Computed values

formula, space group, system, functional, remark, result, measured
(010)-oriented monoclinic CuGeO3 surface, "P21/c, #14", 6.8 Å thick layer, LDA, -, magnetic moment 0.0 μ_B/atom, -
hexagonal Co-Pd-Ni compound Co3PdNi2, "P-6m2, #187", -, r2SCAN+rVV10, -, magnetic moment 1.2 μ_B/atom, -
monoclinic SnPb4Se4Te, "Cm, #8", "Sb(Pb) (site 2 of 4), 1 of 12 replaced", HSE06, -, theoretical largest gap near E_F 0.565 eV; theoretical energy gap between occupied and unoccupied states 0.000 eV, "undoped SnPb4Se4Te (alloy, Fm-3m): band gap 0.14 eV (300 K, handbook value)"
monoclinic PtPd5ScLaSi, "Cm, #8", -, r²SCAN, -, average distance from La to its 15 nearest neighbors 3.169 Å; average distance from Sc to its 15 nearest neighbors 3.164 Å, -
rhombohedral strontium lanthanum zirconium oxide (SrLa2ZrO6), "R3, #146", "vanadium incorporated on the zirconium sublattice, 1 of 4 replaced", HSE06, -, theoretical largest gap near E_F 2.881 eV; theoretical energy gap between occupied and unoccupied states 2.881 eV; total spin magnetic moment of the cell 1 Bohr magnetons; largest atomic spin magnetic moment 0.847 Bohr magnetons, -
tetragonal Sr-La compound SrLa4, "I4/mmm, #139", -, PET-OMat-S (machine-learned potential), without LO-TO splitting, ω_max(Γ) 93 cm⁻¹, -
tetragonal titanium niobium antimonide (TiNb2Sb), "P42/mmc, #131", "neutral Sb(Ti), supercell of 32 atoms", PBEsol, -, N(E) within ~0.4 eV of E_F 0.873 states/eV per atom, -
orthorhombic Co4Ta2HfGe2Si2, "Immm, #71", -, N12, doubtful: it includes the strain energy of another functional's geometry, formation energy from the elements -0.8 eV/atom, -
monoclinic Ta6Y3ON11, "Cm, #8", dopants on mutually distant sites, vdW-DF-cx, -, N(E) within ~0.4 eV of E_F 0.227 states/eV per atom, -
monoclinic GeO2, "C2/m, #12", -, SevenNet-0 (machine-learned potential), -, formation energy from the elements -1.6 eV/atom, "GeO2 (phase not stated): formation enthalpy -551 kJ/mol, or -1.9 eV/atom (298 K)"
rhombohedral Y-Fe-Al compound Y2Fe3Al, "R-3m, #166", -, LDA, -, N(E) within ~0.4 eV of E_F 1.196 states/eV per atom; spin polarisation in the vicinity of the Fermi level -37.01 %; largest atomic spin magnetic moment 1.744 Bohr magnetons, -
(110)-oriented tetragonal Zr-Mo compound Zr5Mo surface, "P4/mmm, #123", 4.7 Å thick layer, v2-sregTM, -, E_vac − E_F 4.1 eV, -